{"formula": "ordered Ta0.5Nb0.5N", "sg": "Imm2", "xc": "PBEsol", "formation enthalpy [eV per atom]": -1.55}
{"formula": "ReVSr2O6", "sg": "Fm-3m", "xc": "PBEsol", "density of states within about 0.2 eV of the Fermi energy [states/eV per atom]": 0.421, "near-EF spin polarization [%]": -2.71, "G_Hill [GPa]": 99.09, "Young's modulus (Voigt–Reuss–Hill average) [GPa]": 254.5, "elastic tensor component C11 [GPa]": 362.4, "elastic tensor component C12 [GPa]": 113.3}
{"formula": "Ba2SbI", "sg": "P4/mmm", "case": "+2.4% biaxial strain in the (001) plane", "xc": "revPBE+D3(BJ)", "energy relative to the unstrained structure [meV per atom]": 9.164, "direction-averaged in-plane stress σip (positive for tension) [GPa]": 1.365}
{"formula": "lead dichloride (PbCl2)", "sg": "Fm-3m", "xc": "PET-OMAD-S (machine-learned potential)", "cell volume per atom [Å³/atom]": 27.7, "experimental value": "PbCl2 (Pnma): volume 25.91 Å³/atom (diffraction)"}
{"formula": "Gd5Mn2C6", "sg": "R-3m", "xc": "PBE+U", "cell volume per atom [Å³/atom]": 15.4}
{"formula": "ordered Ge0.25Si0.75O2", "sg": "C2", "xc": "PBEsol", "electron effective mass m* [m_e]": 0.60}
{"formula": "Mn3CdTe4", "sg": "P-3m1", "case": "+2% uniaxial strain along [11-20]", "xc": "PBE", "remark": "not the ground state", "avg. transverse strain εT [%]": -0.729}
{"formula": "alpha-anhydrous zinc sulfate", "xc": "PBE+D3(BJ)", "remark": "doubtful: it includes the strain energy of another functional's geometry", "formation enthalpy [eV per atom]": -1.43, "experimental value": "formation enthalpy -982.8 kJ/mol (orthorhombic, 298 K)"}